Simulation summary

Formula	Symmetry	System	Theory	V/N [A^3/atom]	observed
RbPtO6Br	P312, trigonal	-	PBEsol	15.6	-
MgHgZn2Te4	I-42m	-	PET-OMat-S+D3(BJ) (machine-learned potential)	31.0	-
NiCuTe	F-43m, cubic	-1% biaxial strain in the (001) plane	rMS-RPBEl	16.2	-
Al2In2P3As	P3m1, trigonal	-	r²SCAN	23.7	-
NbZrMo4	F-43m	-	r²SCAN	17.7	-
Ca4CuAu3Ga2	Cm, monoclinic	-	PBEsol	21.8	-
BaCaZnSn	F-43m, cubic	-	optB88-vdW	32.2	-
Cd3Hg2SeTe4	I-4m2, tetragonal	-	Stillinger-Weber (force field)	32.7	-
NaGeCl3	R3c, rhombohedral	+2.25% biaxial strain in the (0001) plane	PET-OMat-S (machine-learned potential)	32.7	-
Ca4SbTe2Cl	I4/mmm, tetragonal	-	PET-MAD-S 1.6 (machine-learned potential)	31.4	-
Li2PdGa	F-43m, cubic	-	HISS	13.9	-
Ga2AlN2As	Cm, monoclinic	-	HSE06	14.1	-
Ti2MoCu6	P6/mmm, hexagonal	-	mBEEF	12.8	-
VZn3	Pm-3m, cubic	-	MACE-MPA-0 (machine-learned potential)	14.0	volume 14.24 Å³/atom (diffraction)
CrAu4	C2/m, monoclinic	+4.5% biaxial strain in the (001) plane	MS-PBEl	17.2	-
CuAgSO4	I-4	-	PBEsol	13.0	-
K2SeSO8	P1, triclinic	-	MACE-MPA-0 (machine-learned potential)	17.6	-
KBaBi	F-43m, cubic	-	PET-MAD-S 1.6 (machine-learned potential)	48.8	-
ZnSnSSe	P2/m, monoclinic	-	HSE06	21.7	-
Li2HfCl6	R-3, rhombohedral	-3% uniaxial strain along [11-20]	r²SCAN+D3(BJ)	21.9	-
NaAgF6	R-3, rhombohedral	+1% uniaxial strain along [1-100]	LDA	12.3	-
CaCd2ZnSe4	R3m	at 2 GPa	PET-MAD-S 1.6 (machine-learned potential)	27.6	-
Ba2AuAs	Fm-3m, cubic	-	r²SCAN	31.8	-
CoSnCl4F2	P-1, triclinic	-	r²SCAN	20.8	-
chalcopyrite CuBS2	-	-	PET-OMat-S (machine-learned potential)	14.2	-
MgCdZn2Se2S2	C2	-0.75% biaxial strain in the (001) plane	r²SCAN	23.1	-
MgHgSe2	P3m1	-	SevenNet-l3i5 (machine-learned potential)	29.0	-
CdZn4Te5	P3m1, trigonal	-	bond-order (force field)	28.6	-
LaLuO3	P63/mmc, hexagonal	-	SevenNet-0+D3(BJ) (machine-learned potential)	16.0	-
Mg2NF	I41/amd, tetragonal	+2% biaxial strain in the (110) plane	PET-OMat-S (machine-learned potential)	11.7	unstrained Mg2NF (I41/amd): volume 11.00 Å³/atom (diffraction)
Y2CuAu	Fm-3m, cubic	-	HISS	22.4	-
CdPo	F-43m, cubic	-	PBEsol+SOC	38.0	volume 37.01 Å³/atom (diffraction)